Calculated properties

At the r2SCAN+D3(BJ) level, Cu2AlGaS4 [No. 82] (remark: doubtful: it includes the strain energy of another functional's geometry) shows an E_f of -0.88 eV atom⁻¹. At the HSE06@PBE level, Mg2SnGeN4 [No. 7] shows a computed largest spacing between adjacent energy levels near the Fermi level of 2.814 eV and a computed energy gap between occupied and unoccupied states of 2.814 eV. At the GGA-PBE level, the point defect Cd_{Sc} (site 1 of 2) in ordered Sc0.75Al0.25N [No. 166] (doped with 8.33% cadmium) shows a computed largest spacing between adjacent energy levels near the Fermi level of 0.690 eV and a computed energy gap between occupied and unoccupied states of 0.000 eV. At the GGA-PBEsol level, a (11-20) slab of Ga2NP [No. 160] (film thickness 5.3 Å) shows an avg. NN distance r_NN of 2.008 Å, an extent of the slab's atomic coordinates along the surface normal of 4.334 Å and a shortest interatomic distance of 1.861 Å. At the GGA-PBEsol level, the (11-20) surface of MgGeN2 [R3m] (4.8 Å film) shows a conduction band minimum below the vacuum level of 4.45 eV. According to PBE+D3(BJ), SbGaSe2Te [No. 160] has an E_f of -0.29 eV atom⁻¹. At the GGA-PBE level, the point defect Zr_{Ti} in TiTaNi4 [No. 216] (1 of 4 replaced) shows a cell length a of 6.774 Å, an average distance from the dopant site to its 16 nearest neighbors of 2.875 Å and a per-atom volume change ΔV/V_0 of 1.604 %. According to vdW-DF-cx, Hf2TiSnS8 [No. 8] (remark: doubtful: the gap is so narrow that the bands may be inverted) has a hole effective mass m_h* harmonically averaged over directions of 0.637 m_0. At the PET-MAD-S 1.6 (machine-learned potential) level, a (110) slab of Nb3W [No. 225] (film thickness 6.9 Å) shows a γ_surf of 2.50 J m-2. At the GGA-PBEsol level, AuCuSn2 [No. 164] shows a cell length a of 4.233 Å, a unit-cell parameter c of 5.235 Å, a crystallographic density D_x of 10.18 g cm⁻³, an avg. NN distance r_NN of 2.669 Å and an average nearest-neighbor distance around Sn (CN = 6) of 2.774 Å. Measurements on AuCuSn2 (P-3m1) find a = 4.26, c = 5.269 Å (single crystal, X-ray diffraction). According to DFT-LDA, a neutral Se vacancy (site 3 of 3) in WMoSSe3 [Pmn21] (24-atom cell, from the pure elements) (remark: doubtful: it includes the strain energy of another functional's geometry) has an energy of formation of 3.47 eV. According to PET-MAD-S 1.6+D3(BJ) (machine-learned potential), ordered Sn0.5Ge0.5S2 [No. 10] has a compression modulus of 42 GPa. At the GGA-PBEsol level, a (010) slab of RbInBr4 [No. 14] (film thickness 3.6 Å) shows a γ_surf of 0.17 J m-2. At the GGA-PBEsol level, InGa2Al3P6 [No. 8] shows a compression modulus of 82 GPa. At the DFT-LDA level, a (111) slab of vacancy-ordered double perovskite Rb2PtI6 (film thickness 6.4 Å) shows a conduction band minimum below the vacuum level of 4.81 eV. At the GGA-PBE level, AlIn2P2As [No. 8] shows an atomic volume of 25.6 A^3/atom.